DFT results

CaPbPt3O8 (R3m) (-1.5% uniaxial strain along [11-20]) was studied in DFT-LDA, where its lattice constant a equals 6.255 Å, its lattice constant c equals 15.62 Å, its density equals 9.142 g/cm³, its mean distance to the nearest neighbour equals 2.057 Å, its shortest distance from Pt to its first shell of neighbours equals 2.002 Å and its longest distance from Pt to its first shell of neighbours equals 2.028 Å. Within DFT (PBE), Al2CS (P3m1) is found to have a lattice constant a of 3.459 Å, a lattice constant c of 6.098 Å, a density of 2.576 g/cm³ and a mean distance to the nearest neighbour of 2.048 Å. monoclinic ZrHfO4 (P21) (+1.2% isotropic strain within the (010) plane) was studied in DFT (PBEsol), where its lattice constant a equals 5.164 Å, its lattice constant b equals 5.135 Å, its lattice constant c equals 5.332 Å, its density equals 7.949 g/cm³, its mean distance to the nearest neighbour equals 2.073 Å and its shortest distance from O to its first shell of neighbours equals 2.030 Å. Within PBE+D3(BJ), monoclinic AlB5N3P3 (Cm) (-1.6% isotropic strain within the (001) plane) is found to have a lattice constant a of 12.60 Å, a lattice constant b of 2.881 Å, a lattice constant c of 9.033 Å, a density of 2.584 g/cm³, a mean distance to the nearest neighbour of 1.606 Å and a shortest distance from B to its first shell of neighbours of 1.396 Å. tetragonal VLaCsO4 (P4/nmm) was studied in PBE+U, where its lattice constant a equals 4.018 Å and its lattice constant c equals 14.26 Å. K4ZnP2 (R-3m) (+1.5% biaxial strain in the (0001) plane) was studied in DFT (PBEsol), where its lattice constant a equals 5.661 Å, its lattice constant c equals 25.78 Å, its density equals 1.975 g/cm³, its mean distance to the nearest neighbour equals 2.816 Å, its shortest distance from Zn to its first shell of neighbours equals 2.196 Å and its longest distance from Zn to its first shell of neighbours equals 2.196 Å. Measurements on unstrained K4ZnP2 (R-3m) find a = 5.664 Å (single crystal, single-crystal X-ray diffraction). Within DFT (PBE), cubic ZrAs (Fm-3m) is found to have a lattice constant a of 5.464 Å, a density of 6.766 g/cm³ and a mean distance to the nearest neighbour of 2.732 Å. Experiment gives ZrAs (Fm-3m) a = 5.434 Å (B1). monoclinic Al2PAs (Cm) (uniaxially strained by +1% along [100]) was studied in DFT (PBEsol), where its lattice constant a equals 13.19 Å, its lattice constant b equals 3.938 Å, its lattice constant c equals 6.805 Å, its density equals 3.053 g/cm³, its mean distance to the nearest neighbour equals 2.395 Å and its shortest distance from Al to its first shell of neighbours equals 2.371 Å. Within r2SCAN+rVV10, In8WSSe6 (P3m1) is found to have a lattice constant a of 3.969 Å, a lattice constant c of 32.80 Å, a density of 5.967 g/cm³, a mean distance to the nearest neighbour of 2.621 Å, a shortest distance from Se to its first shell of neighbours of 2.464 Å and a longest distance from Se to its first shell of neighbours of 2.638 Å. Within PBE+U, Eu2Tl2In (Pbam) is found to have a lattice constant a of 8.417 Å, a lattice constant b of 8.452 Å and a lattice constant c of 4.699 Å. Ge2Si (Imm2) was studied in DFT (PBEsol), where its lattice constant a equals 3.953 Å, its lattice constant b equals 11.84 Å, its lattice constant c equals 5.573 Å, its density equals 4.416 g/cm³, its mean distance to the nearest neighbour equals 2.405 Å and its shortest distance from Ge to its first shell of neighbours equals 2.397 Å. Within DFT (PBE), PtPbCSn (P3m1) (at 12 GPa) is found to have a lattice constant a of 3.426 Å, a lattice constant c of 14.85 Å, a density of 11.73 g/cm³, a mean distance to the nearest neighbour of 2.311 Å and a mean distance from the Pb site to its first shell of neighbours of 2.236 Å. Within DFT (PBE), monoclinic Mo3Ti3Hf2N8 (Pm) (uniaxially strained by +1.5% along [001]) is found to have a lattice constant a of 6.071 Å, a lattice constant b of 3.038 Å, a lattice constant c of 9.184 Å, a density of 8.828 g/cm³, a mean distance to the nearest neighbour of 2.121 Å and a shortest distance from N to its first shell of neighbours of 2.086 Å. orthorhombic Nb2ZrPb3O9 (Cmmm) (+0.8% isotropic strain within the (001) plane) was studied in DFT (r2SCAN), where its lattice constant a equals 5.854 Å, its lattice constant b equals 17.44 Å, its lattice constant c equals 4.071 Å, its density equals 8.330 g/cm³, its mean distance to the nearest neighbour equals 2.205 Å and its shortest distance from Zr to its first shell of neighbours equals 2.036 Å. Within DFT (PBEsol), cubic CoAl2Ru (Fm-3m) (at a pressure of 5 GPa) is found to have a lattice constant a of 5.768 Å, a density of 7.407 g/cm³, a mean distance to the nearest neighbour of 2.498 Å, a shortest distance from Al to its first shell of neighbours of 2.498 Å, a longest distance from Al to its first shell of neighbours of 2.498 Å and a change in volume of -2.272 %. Within DFT (PBE), orthorhombic BiSbN2Cl2 (Cmmm) (at a pressure of 3 GPa) is found to have a lattice constant a of 7.191 Å, a lattice constant b of 10.05 Å, a lattice constant c of 3.228 Å, a density of 6.118 g/cm³, a mean distance to the nearest neighbour of 2.311 Å and a shortest distance from N to its first shell of neighbours of 2.085 Å.